- Pb3S2Se (space group P31m): DFT-PBEsol density 6.495 g/cm³, mean distance to the nearest neighbour 2.870 Å, lattice constant a 8.669 Å, lattice constant c 6.008 Å, mean distance from the Pb site to its 4 nearest neighbours 2.912 Å
- Nb2SiS (space group Imm2): DFT-PBEsol density 6.470 g/cm³, mean distance to the nearest neighbour 2.512 Å, lattice constant a 3.259 Å, lattice constant b 3.433 Å, lattice constant c 11.29 Å, mean distance from the Si site to its 6 nearest neighbours 2.561 Å
- CuCo7 (space group P4/mmm): DFT-PBEsol density 9.422 g/cm³, mean distance to the nearest neighbour 2.444 Å, lattice constant a 3.482 Å, lattice constant c 6.919 Å, mean distance from the Cu site to its 12 nearest neighbours 2.468 Å
- ordered Ga0.75Al0.25N (space group P3m1): DFT-PBEsol density 5.440 g/cm³, mean distance to the nearest neighbour 1.925 Å, lattice constant a 3.165 Å, lattice constant c 10.28 Å, mean distance from the Ga site to its 4 nearest neighbours 1.943 Å
- SnSi2 (space group Cm): DFT-PBEsol density 3.980 g/cm³, mean distance to the nearest neighbour 2.459 Å, lattice constant a 17.89 Å, lattice constant b 4.094 Å, lattice constant c 8.178 Å, β of the conventional cell 103.0 °
- TaVN2 (space group P-6m2), P-6m2 site ordering, fraction of unlike pairs = 33%: DFT (r2SCAN) density 9.489 g/cm³, mean distance to the nearest neighbour 2.006 Å, lattice constant a 3.539 Å, lattice constant c 12.58 Å
- Ag3CdNiSe4 (space group P-43m), ferromagnetic (111) sheets with alternating magnetization: DFT-PBE density 5.907 g/cm³, mean distance to the nearest neighbour 2.567 Å
- HfZr2Se6 (space group P-3m1): DFT-PBE density 6.476 g/cm³, mean distance to the nearest neighbour 2.840 Å, lattice constant a 4.654 Å, lattice constant c 11.41 Å, mean distance from the Se site to its 4 nearest neighbours 2.851 Å
- Cd6S5Se (space group P-3m1): DFT-PBEsol density 6.297 g/cm³, mean distance to the nearest neighbour 2.710 Å, lattice constant a 3.842 Å, lattice constant c 18.85 Å, mean distance from the Cd site to its 6 nearest neighbours 2.718 Å
- In2GaAs3 (space group Cm), ordered variant in Cm: DFT-PBE density 5.247 g/cm³, mean distance to the nearest neighbour 2.568 Å, lattice constant a 7.401 Å, lattice constant b 12.82 Å, lattice constant c 7.412 Å, β of the conventional cell 109.4 °
- spinel tritin tetranitride (space group Fd-3m): DFT-PBEsol density 7.407 g/cm³, mean distance to the nearest neighbour 2.122 Å, lattice constant a 9.042 Å, mean distance from the Sn site to its first shell of neighbours 2.161 Å; vs observed: density = 7.42 g/cm³ (γ, spinel), a = 9.037 Å (powder, neutron diffraction)
- SrMg2Sb2 (space group P-3m1): DFT (r2SCAN) density 4.145 g/cm³, mean distance to the nearest neighbour 2.978 Å, lattice constant a 4.724 Å, lattice constant c 7.872 Å, mean distance from the Mg site to its 4 nearest neighbours 2.881 Å; vs observed: density = 4.2 g/cm³ (Al2CaSi2 type, X-ray density), a = 4.701, c = 7.822 Å (polycrystal, powder X-ray diffraction)
- ordered PdGe0.5Si0.5 (space group P21/m): DFT-PBE density 8.209 g/cm³, mean distance to the nearest neighbour 2.480 Å, lattice constant a 5.738 Å, lattice constant b 3.513 Å, lattice constant c 6.295 Å, β of the conventional cell 90.00 °
- Ge2ZrSiO6 (space group Pmm2): DFT-PBEsol density 4.932 g/cm³, mean distance to the nearest neighbour 1.858 Å, lattice constant a 3.808 Å, lattice constant b 7.161 Å, lattice constant c 4.453 Å, mean distance from the Si site to its 5 nearest neighbours 1.784 Å
- fluorite-type PtSn2: DFT-PBEsol density 10.73 g/cm³, mean distance to the nearest neighbour 2.790 Å, lattice constant a 6.444 Å, mean distance from the Sn site to its 4 nearest neighbours 2.790 Å; vs observed: a = 6.433 Å (C1)
- K4PI (space group R-3m): DFT-PBEsol density 2.020 g/cm³, mean distance to the nearest neighbour 3.239 Å, lattice constant a 5.636 Å, lattice constant c 28.18 Å, mean distance from the I site to its 8 nearest neighbours 3.751 Å